Calculated properties

1. layered perovskite Rb2MnF4, under biaxial strain of +0.75% in the (001) plane: GGA-PBEsol magnetic moment 0.00 μB/atom
2. scacchite (MnCl2) (R-3m): PBE+D2 (remark: not the ground state) magnetic moment 1.67 μB/atom
3. FeCo9 (Amm2), -3% uniaxial strain along [010]: LDA magnetic moment 1.63 μB/atom
4. Na2FeAlF7 (No. 74): PBE+U magnetic moment 0.00 μB/atom; vs observed: saturation moment per atom 0.0291 μB (spontaneous moment, extrapolated to 0 K, magnetisation)
5. CuAlCr4S8 (No. 216): GGA-PBEsol magnetic moment 0.86 μB/atom
6. Fe6GaSn (No. 187), at a pressure of 7.5 GPa: GGA-PBE magnetic moment 1.62 μB/atom
7. CoRh (No. 156): r2SCAN+rVV10 magnetic moment 1.25 μB/atom
8. Cu2MnGaSe4 (I-4): LDA magnetic moment 0.50 μB/atom
9. FeCoNi (No. 44): LDA (remark: doubtful) magnetic moment 1.33 μB/atom; vs observed: Fe0.3333Co0.3333Ni0.3333 (alloy, Fm-3m): saturation moment per atom 1.7 μB (5 K, SQUID magnetometry)
10. Fe2CoNi (No. 187): SCAN magnetic moment 1.94 μB/atom
11. Fe5Co2PdNi2 (P4/mmm): GGA-PBE magnetic moment 1.89 μB/atom
12. VGa3O6 (No. 146): r²SCAN magnetic moment 0.00 μB/atom
13. PbRuO3 (Pm-3m), at 7.5 GPa: RPBE magnetic moment 0.31 μB/atom
14. Rb3Co2ZnF9 (No. 8): PBE+U magnetic moment 0.40 μB/atom
15. CoAgCu2 (No. 25), under uniaxial strain of +1.6% in the [001] direction, other dimensions fixed: AM05 magnetic moment 0.38 μB/atom
16. KFe2Sb2 (No. 139), in the KFe2As2 lattice: GGA-PBEsol magnetic moment 0.56 μB/atom